Computed values

With DFT (PBEsol), we obtain for monoclinic SbNbO4 (P21/c) a static dielectric constant of 37.0.

Calculations on monoclinic LuSbI6 (C2) (+2% equibiaxial strain in (001), other strain components zero) with RS-DDH yield a computed band gap of 3.53 eV.

With DFT (PBEsol), we obtain for tetragonal NbTi3C2N2 (P4mm) (fixed Ti3VC2N2 cell) (remark: doubtful) a resistivity from phonons at 300 K (in the basal plane) of 14.05 μΩ cm, a resistivity from phonons at 300 K (along c) of 21.51 μΩ cm and an electron-phonon coupling constant λ of 0.608.

Calculations on Zr2C (P-3m1) with r²SCAN+SOC (remark: doubtful) yield a mean Fermi velocity of 3.264 10⁵ m/s.

With DFT (PBEsol), we obtain for trigonal SnAgRbCl6 (P312) (remark: doubtful) a hole mass (harmonic mean over directions) of 4.350 m_e.

Calculations on VS2 (P63mc) with r²SCAN+rVV10 (remark: not the ground state; doubtful) yield a density of states within about 0.2 eV of the Fermi level of 0.733 states/eV per atom.

Calculations on orthorhombic Ag4CaP2 (Cmmm) with r2SCAN meta-GGA yield a longest distance from Ag to its first shell of neighbours of 2.927 Å.

Calculations on rhombohedral Mg2SSe (R-3m) (-3% (0001) biaxial strain) with HSE06 hybrid DFT yield a computed band gap of 2.71 eV.

With vdW-DF-C09, we obtain for Ti4MoRu3 (P4/mmm) a density of states within about 0.2 eV of the Fermi level of 0.615 states/eV per atom.

Calculations on SiGeS2Se2 (Imma) with HSE06+D3(BJ) yield a mean electron effective mass of 0.33 electron masses.

Calculations on Zn2YSi2 (P4/mmm) with DFT-LDA yield a volume of 16.5 Å³ per atom.

In the lab, unstrained RuGe (B20 cubic, P213) shows a band gap of 0.15 eV (ceramic, electrical resistivity). With HSE06 hybrid DFT, we obtain for B20 RuGe (P213) (+0.5% uniaxial strain parallel to [110]) a computed smallest direct gap of 0.719 eV.

Experiment gives HfSe2 (1T, P-3m1) a smallest direct gap of 2.02 eV (reflectivity). With r²SCAN+D3(BJ)-ATM, we obtain for monoclinic HfSe2 (P21/c) a computed smallest direct gap of 1.268 eV.

Calculations on Ge5S3Se2 (R-3m) with TASK (remark: doubtful: the gap is so narrow that the bands may be crossed or inverted) yield a computed smallest direct gap of 0.049 eV.

With r2SCAN meta-GGA, we obtain for monoclinic ZnCu2SiSe2Te2 (C2) a computed band gap of 0.72 eV.

Calculations on Pd2CuAl3 (P-3m1) with PET-OMat-S (machine-learned potential) yield an elastic constant C44 of 33.10 GPa, a Poisson's ratio (Hill average) of 0.376, a longitudinal speed of sound in a polycrystal of 5.192 km/s, a transverse speed of sound in a polycrystal of 2.317 km/s and an elastic Debye temperature of 321.9 K.

Experimentally, Ga2ZnO4 (Fd-3m) has a highest zone-centre phonon of 714 cm⁻¹ (Raman). Calculations on spinel Ga2ZnO4 with HSE06 hybrid DFT (remark: without LO-TO splitting) yield a highest zone-center phonon frequency of 716 cm⁻¹.

With vdW-DF2, we obtain for cubic Hf2PdIr (Fm-3m) a density of states within about 0.2 eV of the Fermi level of 0.878 states/eV per atom, a mean Fermi velocity of 4.351 10⁵ m/s, a Drude plasma energy (mean over directions) of 5.058 eV and a resistivity times mean free path, ρλ (mean over directions) of 9.117 10⁻¹⁶ Ω m².

With HSE06 hybrid DFT, we obtain for cubic Re4ZrHf (F-43m) a formation energy of -0.39 eV per atom.

Calculations on tetragonal Zn2NbTa (P4/mmm) with HSE06 hybrid DFT (remark: doubtful) yield a mean Fermi velocity of 7.200 10⁵ m/s.

In the lab, unstrained Cs2SnCl2I2 (I4/mmm) shows an optical gap of 2.62 eV. Calculations on Cs2SnCl2I2 (I4/mmm) (+1.6% biaxial strain in the (100) plane, other dimensions held) with HISS+SOC yield a computed band gap of 2.18 eV.

With WC, we obtain for rhombohedral AlRuBiLaO6 (R3) (under an applied pressure of 12 GPa) a density of states within about 0.2 eV of the Fermi level of 0.450 states/eV per atom, a spin polarisation near the Fermi level of -69.55 % and a largest spin moment on one atom of 0.574 μB.

Calculations on orthorhombic Sc3La2P4As (Imm2) (+0.8% (010) biaxial strain) with DFT (PBEsol) yield a density of states within about 0.2 eV of the Fermi level of 0.138 states/eV per atom, an energy relative to the unstrained cell of 1.813 meV/atom and a mean in-plane stress, positive in tension of 1.632 GPa.

Calculations on rhombohedral NiLaGe2 (R-3m) with HSE06 hybrid DFT yield a lowest optical phonon at the zone centre (negative if imaginary) of 122.3 cm⁻¹.